Calculated properties

- AuSbSSe (space group R3m): PBEsol volume 28.1 Å³/atom
- rhombohedral Cs$_{4}$PbCl$_{6}$ (space group R-3c), -0.8% biaxial strain parallel to (11-20): PBE computed band gap 4.20 eV; vs measured: unstrained Cs4PbCl6 (R-3c): optical gap 4.17 eV (polycrystal, optical absorption)
- orthorhombic ordered PbHf$_{0.5}$Ti$_{0.5}$O$_{3}$ (space group Amm2): PBE (remark: doubtful) hole mass (harmonic mean over directions) 0.552 m_e
- rhombohedral Nb$_{3}$Mn$_{3}$Al$_{2}$ (space group R3m): PBEsol (remark: doubtful: it includes the strain energy of another functional's geometry) energy of formation -0.11 eV/atom
- NaCl-type erbium monoarsenide: PBEsol (remark: not the ground state) volume 23.5 Å³/atom; vs measured: volume 23.54 Å³/atom (diffraction)
- tetragonal HgBa$_{2}$MnO$_{4}$ (space group P4/mmm): SevenNet-l3i5 (machine-learned potential) lowest optical phonon at the zone centre (negative if imaginary) 12.46 cm⁻¹
- Hf$_{2}$ZrS$_{2}$Se$_{4}$, 2D sheet, uniaxial ΔL/L$_{0}$ = +2.25% along the in-plane direction orthogonal to a shortest lattice vector: optB86b-vdW computed band gap 0.82 eV
- TaNiAl2 (space group I-4m2), +3% uniaxial strain along [110]: PBE density of states within about 0.2 eV of the Fermi level 0.787 states/eV per atom, mean Fermi velocity 3.087 10⁵ m/s, energy relative to the unstrained cell 9.070 meV/atom, uniaxial stress, positive in tension 6.233 GPa
- NiCu3 (space group C2/m): EAM (force field) volume 11.7 Å³/atom
- monoclinic HfGe$_{4}$SiN$_{8}$ (space group C2/m), under uniaxial strain of -1.5% in the [001] direction: PET-OMat-S (machine-learned potential) volume 10.4 Å³/atom
- tetragonal YMnGa (space group P4/nmm): PW91 net moment 0.78 μB/atom
- orthorhombic ordered Cd$_{0.2}$Hg$_{0.4}$Zn$_{0.4}$S (space group Imm2), +1.5% biaxial strain parallel to (010): mBJ hole mass (harmonic mean over directions) 0.491 m_e
- orthorhombic diantimony triselenide (space group Pnma), under uniaxial strain of +2% in the [010] direction: PBE+D3(BJ) volume 26.5 Å³/atom; vs measured: unstrained Sb2Se3 (Pnma): volume 26.92 Å³/atom (diffraction)
- hexagonal Mg$_{2}$ZnO$_{3}$ (space group P-6m2), -0.5% biaxial strain parallel to (0001): HSE06@PBE computed band gap 3.75 eV
- monoclinic manganese thiophosphate (space group C2/m), ε = +2.25% along [010], all other strain components zero: PBE0 (remark: doubtful: the result may have an error that comes from the set-up or the analysis) largest spin moment on one atom 4.437 μB; vs measured: unstrained MnPS3 (monoclinic layered, antiferromagnetic, C2/m): ordered moment 4.43 μB (for Mn, neutron powder diffraction)
- trigonal titanium(IV) oxide (space group P3$_{2}$21), +0.8% biaxial strain parallel to (0001): PBE energy relative to the unstrained cell 0.443 meV/atom, mean in-plane stress, positive in tension 0.543 GPa
- rhombohedral bismuth iron oxide (space group R3c), +0.5% biaxial strain parallel to (0001): PBEsol (remark: not the ground state) density of states within about 0.2 eV of the Fermi level 0.609 states/eV per atom, spin polarisation near the Fermi level -63.13 %, largest spin moment on one atom 2.825 μB, energy relative to the unstrained cell 0.391 meV/atom, mean in-plane stress, positive in tension 1.263 GPa; vs measured: unstrained BiFeO3 (rhombohedrally distorted perovskite, R3c): ordered moment 4.11 μB (single crystal, for Fe)
- trigonal dialuminum tritelluride (space group P-3m1), under uniaxial strain of -1.2% in the [11-20] direction: LDA density of states within about 0.2 eV of the Fermi level 0.360 states/eV per atom
- Ni3Sn2Bi2 (space group C2/m), -3% biaxial strain in the (010) plane: PBEsol (remark: doubtful: the k-mesh, or the interpolation on it, may be too coarse) density of states within about 0.2 eV of the Fermi level 0.440 states/eV per atom
- KPb2PF2 (space group P-6m2), at 2 GPa: PET-MAD-S 1.6 (machine-learned potential) volume 21.6 Å³/atom
- InGaP2 (space group P3m1), on the lattice of InGaAs2: PBE (remark: doubtful) shear modulus (Hill average) 31.07 GPa, Young's modulus (Hill average) 71.01 GPa, elastic constant C11 75.28 GPa, elastic constant C12 16.99 GPa, elastic constant C13 5.43 GPa, elastic constant C33 92.07 GPa
- Rb2Ni3S4 (space group Fmmm), -2.25% uniaxial strain along [010]: PET-OMat-S+D3(BJ) (machine-learned potential) energy relative to the unstrained cell 1.864 meV/atom, uniaxial stress, positive in tension -1.296 GPa
- rhombohedral ordered Mg$_{0.5}$Hg$_{0.5}$S (space group R3m): GLLB-SC mean electron mass 0.16 m_e
- orthorhombic Fe$_{3}$CoNi$_{2}$P$_{3}$ (space group Amm2): PET-OMat-S (machine-learned potential) lowest optical phonon at the zone centre (negative if imaginary) 125.7 cm⁻¹
- rhombohedral ordered Cd$_{0.5}$Zn$_{0.5}$O (space group R3m), under uniaxial strain of +1% in the [0001] direction: PBEsol volume 13.8 Å³/atom
- orthorhombic GaBP$_{2}$ (space group I2$_{1}$2$_{1}$2$_{1}$): PET-OMat-S (machine-learned potential) volume 15.8 Å³/atom
- orthorhombic neodymium oxide chloride (space group Cmme), under uniaxial strain of -2% in the [100] direction: PBE volume 18.5 Å³/atom; vs measured: unstrained NdOCl (P4/nmm): volume 18.25 Å³/atom (diffraction)
- trigonal Ga$_{4}$Al$_{2}$N$_{3}$P$_{3}$ (space group P3m1), under 3 GPa: PBEsol lattice constant a 3.469 Å, lattice constant c 17.23 Å, density 4.326 g/cm³, mean distance to the nearest neighbour 2.076 Å, shortest distance from Al to its first shell of neighbours 2.048 Å, longest distance from Al to its first shell of neighbours 2.329 Å
- 6H-carborundum, initial symmetry P63mc, configuration 2: GW (G0W0 from PBE) computed smallest direct gap 4.063 eV; vs measured: SiC (cubic, F-43m): smallest direct gap 6.0 eV (300 K)
- tetragonal CoAgZn$_{2}$ (space group P4/mmm), -0.5% biaxial strain parallel to (001): PW91 lowest optical phonon at the zone centre (negative if imaginary) 89.69 cm⁻¹
- trigonal Tl$_{2}$LiInCl$_{6}$ (space group P-3m1), ε = +2% along [0001], all other strain components zero: HSE06@PBE computed smallest direct gap 4.921 eV
- In2NAs (space group P-4m2): PET-OMAD-S (machine-learned potential) bulk modulus 83 GPa